Calculated properties

The neutral Hg<sub>Zn</sub> defect (site 1 of 6) in ordered Hg<sub>0.25</sub>Zn<sub>0.75</sub>S (space group P3m1) (48-atom cell, from the pure elements) was studied in PET-OMat-S (machine-learned potential), where its formation energy E<sub>f</sub> equals 1.42 eV. The neutral Va<sub>Ga</sub> defect in copper gallium sulfide (space group R-3m) (28-atom cell) was studied in LDA, where its density of electronic states g(E) within roughly 0.4 eV on either side of the Fermi level equals 0.433 states/eV per atom. a (11-20)-oriented In<sub>2</sub>NAs surface (space group P3m1) (5.8 Å film) was studied in PBE+D4 (remark: doubtful: it includes the strain energy of another functional's geometry), where its E<sub>surf</sub> equals 0.60 J/m2. Within PBEsol, the (110) surface of WNi (space group P4/mmm) (9.3 Å film) is found to have a density of electronic states g(E) within roughly 0.2 eV on either side of the Fermi level of 0.943 states/eV per atom. Ti<sub>3</sub>HfCN<sub>3</sub> (space group R3m) was studied in PET-OMat-S (machine-learned potential), where its Hill shear modulus equals 160.1 GPa, its E<sub>VRH</sub> equals 397.3 GPa, its elastic tensor component C<sub>11</sub> equals 464.1 GPa, its elastic tensor component C<sub>12</sub> equals 147.4 GPa, its elastic tensor component C<sub>13</sub> equals 156.3 GPa and its elastic tensor component C<sub>33</sub> equals 448.9 GPa. Mg<sub>2</sub>SiGeO<sub>6</sub> (space group Cm) was studied in AM05, where its atomic volume equals 9.8 Å3/atom. Within PBE+D3(BJ), Bi2Te2Se (space group R-3m) is found to have an atomic volume of 31.5 Å3/atom. A 2D sheet of Hf<sub>2</sub>ZrSnSe<sub>8</sub> was studied in PBE, where its mean nearest-neighbor separation equals 2.699 Å, its separation of the outermost nuclei along the surface normal equals 3.183 Å, its lattice parameter a equals 7.617 Å, its unit-cell edge length b equals 13.22 Å, its average distance d<sub>avg</sub> from Hf to the 6 nearest atoms equals 2.695 Å and its average distance d<sub>avg</sub> from Sn to the 6 nearest atoms equals 2.751 Å. Within LDA, S substituting for Br (site 1 of 2) in Ru2Cl3Br3 (space group Amm2) (8.33% S) (remark: doubtful: the average over energy may be far from the value at the Fermi level itself, and can even change the other way) is found to have a density of electronic states g(E) within roughly 0.4 eV on either side of the Fermi level of 0.677 states/eV per atom. Within PBE, a (100)-oriented Hg<sub>3</sub>SeTe<sub>2</sub> surface (space group I-4m2) (6.8 Å film) is found to have an EA of 4.29 eV. Within rSCAN, the neutral Si<sub>C</sub> defect in silicon carbide (space group R3m) (under +2% of biaxial strain in the (111) plane, 54-atom cell, C-rich) (remark: doubtful: it includes the strain energy of another functional's geometry) is found to have a formation energy E<sub>f</sub> of 4.41 eV. Within r2SCAN+D3(BJ), ScBr2Cl (space group Pm) is found to have an atomic volume of 30.2 Å3/atom. Within PBEsol, a (0001)-oriented film of vanadium disilicide (about 8 Å thick, with Nb for the outermost V) is found to have a density of electronic states g(E) within roughly 0.2 eV on either side of the Fermi level of 0.761 states/eV per atom. a (11-20)-oriented α-aluminum hydride surface (4.4 Å film) was studied in HSE06, where its calculated minimum direct band gap equals 4.295 eV. In the lab, bulk AlH3 (R-3c) shows an optical gap of 3.72 eV (powder, UV-vis diffuse reflectance absorption edge). Within SevenNet-l3i5+D3(BJ) (machine-learned potential), a 2D sheet of ordered InSe<sub>0.5</sub>S<sub>0.5</sub> (space group Cm) (1 layer) is found to have an energy of cleavage of 0.27 J/m2. Within PBEsol, L12 FeCu<sub>3</sub> (remark: not the ground state) is found to have an atomic volume of 11.5 Å3/atom. Within r²SCAN, the neutral As<sub>N</sub> defect (site 3 of 4) in Ga<sub>5</sub>AlN<sub>4</sub>As<sub>2</sub> (space group P3m1) (36-atom cell, from the pure elements) is found to have a formation energy E<sub>f</sub> of 1.21 eV. Within GLLB-SC, W<sub>3</sub>MoS<sub>5</sub>Te<sub>3</sub> (space group Pm) is found to have a m<sub>h</sub>* (harmonic average over directions) of 2.514 m₀. a (100)-oriented Cu<sub>3</sub>Sn surface (space group Pmmn) (8.7 Å film) was studied in PBE, where its E<sub>vac</sub> − E<sub>F</sub> equals 4.56 eV. Within HSE06@PBE, the Te<sub>I</sub> defect (next to 2 Cd) in ordered Cd<sub>0.5</sub>Hg<sub>0.5</sub>I<sub>2</sub> (space group P-4m2) (12.5% Te) is found to have a calculated max. energy gap near E<sub>F</sub> of 0.805 eV and a calculated HOMO-LUMO gap of 0.730 eV. The (001) surface of beta-TaNO (space group P21/c) (5.1 Å film) was studied in PBE0@PBE, where its EA equals 4.08 eV. a (100)-oriented PdNiAlBi surface (space group Pmn2<sub>1</sub>) (8.3 Å film) was studied in PET-OMat-S (machine-learned potential), where its E<sub>surf</sub> equals 0.95 J/m2. The neutral Va<sub>Sr</sub> defect in SrAu<sub>2</sub>O<sub>4</sub> (space group I4<sub>1</sub>/a) (28-atom cell, from the pure elements) was studied in PBEsol, where its formation energy E<sub>f</sub> equals 9.09 eV. Within LDA, a (001)-oriented film of titanium disilicide (about 11 Å thick, with Ta for the outermost Ti) is found to have an E<sub>vac</sub> − E<sub>F</sub> of 4.41 eV. The (110) surface of MgO (space group Fm-3m) (14.9 Å film) was studied in r²SCAN, where its EA equals 2.14 eV. Experimentally, MgO (Fm-3m) has an electron affinity of 1 eV. a (110)-oriented Hf<sub>2</sub>RuNi surface (space group Fm-3m) (11.4 Å film) was studied in PBE, where its mean nearest-neighbor separation equals 2.716 Å, its film thickness measured between the outermost atomic centers equals 9.164 Å and its closest atom–atom distance equals 2.611 Å. a (100)-oriented Y<sub>2</sub>Pd<sub>2</sub>Pb surface (space group P4/mbm) (11.6 Å film) was studied in vdW-DF-cx, where its E<sub>vac</sub> − E<sub>F</sub> equals 2.71 eV. Within PBE, CuPt-ordered In<sub>0.5</sub>Ga<sub>0.5</sub>P is found to have an atomic volume of 23.6 Å3/atom. Within rev-vdW-DF2, CdZnAsPS<sub>6</sub> (space group P1) is found to have an effective mass of electrons of 0.26 m₀. Within rVV10, WTi<sub>3</sub>Te<sub>8</sub> (space group P-6m2) is found to have a lattice parameter a of 3.759 Å and a unit cell dimension c of 27.42 Å. Within rev-vdW-DF2, the Ga<sub>Pt</sub> defect (site 2 of 3) in WMoPt<sub>3</sub>Al<sub>7</sub> (space group P312) (16.7% Ga) is found to have a density of electronic states g(E) within roughly 0.4 eV on either side of the Fermi level of 0.480 states/eV per atom. a (010)-oriented PtPdSi<sub>2</sub> surface (space group Pmc2<sub>1</sub>) (18.0 Å film) was studied in PBEsol, where its E<sub>vac</sub> − E<sub>F</sub> equals 4.84 eV.